First-principles data

## WCuAl in P3112
DFT (r2SCAN) results
N(E) within ~0.2 eV of E$_F$: 0.537 states/eV per atom

## Cs$_2$H$_2$SSe in No. 6
WC results
electron band mass: 0.37 m0

## Mg$_2$Sb$_2$SeS$_3$I$_2$ in No. 8
r2SCAN+SOC results
heat of formation: -0.90 eV per atom

## AuNiSb$_2$ in No. 164
DFT (r2SCAN) results
cell volume per atom: 20.4 Å³ per atom

## rock-salt ScSe in Fm-3m, +2% biaxial strain in the (001) plane, other dimensions held
MS1 results
N(E) within ~0.2 eV of E$_F$: 0.632 states/eV per atom
avg. Fermi velocity v$_F$: 6.445 10⁵ m/s
E$_{strain}$: 8.931 meV per atom
mean in-plane stress σ$_∥$ (positive = tensile): 3.898 GPa

## Mg$_2$Zn$_2$S$_3$Te in No. 38, -3.6% [010] uniaxial strain, lateral dimensions fixed
DFT-PBEsol results
remark: doubtful
low-frequency dielectric constant: 8.5

## Hg2GeSiAs4 in I-4, -2% uniaxial strain along [001]
SOGGA results
cell volume per atom: 24.1 Å³ per atom

## AgAlTe$_2$ in No. 115
WC results
electron band mass: 0.09 m0

## Ti$_2$PtPd$_3$ in No. 25
DFT-PBEsol results
bulk resistivity at room temperature: 25.2 μΩ-cm

## Ga2AlPSb2 in P3m1, -1% biaxial strain in the (10-10) plane
hybrid DFT (HSE06) results
cell volume per atom: 25.8 Å³ per atom

## FeCoNi$_2$ in No. 123, +2% biaxial strain parallel to (001), zero out-of-plane strain
MEAM (force field) results
E$_{strain}$: 11.88 meV per atom
mean in-plane stress σ$_∥$ (positive = tensile): 8.019 GPa

## TiHfTaGe$_6$ in No. 3, under 4.5 GPa pressure
r2SCAN+rVV10 results
N(E) within ~0.2 eV of E$_F$: 0.274 states/eV per atom

## ZrRhAs in No. 216
DFT-PBEsol results
heat of formation: -1.04 eV per atom

## KSrHgSb in No. 216
HLE16 results
remark: doubtful
electron band mass: 0.29 m0

## GaAl$_2$Sb$_3$ in No. 21
PET-OMAD-S (machine-learned potential) results
Debye temperature from elastic wave velocities: 265.8 K

## AgCu3 in Cmmm
PET-OMat-S (machine-learned potential) results
heat of formation: 0.10 eV per atom

## BaIrF$_6$ in No. 166, (11$\bar{2}$0) biaxial strain, ε = -1.5%
DFT-PBEsol results
cell volume per atom: 14.3 Å³ per atom
expt.: unstrained BaIrF6 (R-3): volume = 14.38 Å³/atom (293 K, diffraction)

## beta-Y$_2$Si$_2$O$_7$, (100) biaxial strain, ε = -0.75%
hybrid DFT (HSE06) results
theoretical direct band gap: 6.592 eV

## moncheite (PtTe$_2$)
DFT (LDA) results
remark: without LO-TO splitting
maximum zone-center phonon frequency (no LO-TO splitting): 172 1/cm

## Mg$_2$NiCu$_3$ in No. 166
SevenNet-0 (machine-learned potential) results
cell volume per atom: 14.1 Å³ per atom

## Mg$_3$GeO in No. 74
DFT (r2SCAN) results
ρ: 3.621 g/cm3
average distance from each atom to its closest neighbor: 2.250 Å
a: 5.933 Å
b: 8.394 Å
c-axis lattice parameter: 5.950 Å
Mg–neighbour distance averaged over the 2 closest atoms: 2.103 Å

## NaCl-type CaTe
PBEsol+D3(BJ) results
cell volume per atom: 29.7 Å³ per atom
expt.: volume = 31.93 Å³/atom (diffraction)

## NaPSe$_2$ in No. 166
DFT (LDA) results
remark: without LO-TO splitting
maximum zone-center phonon frequency (no LO-TO splitting): 326 1/cm

## Ti$_2$MoAl$_3$ in No. 65
DFT (r2SCAN) results
cell volume per atom: 15.6 Å³ per atom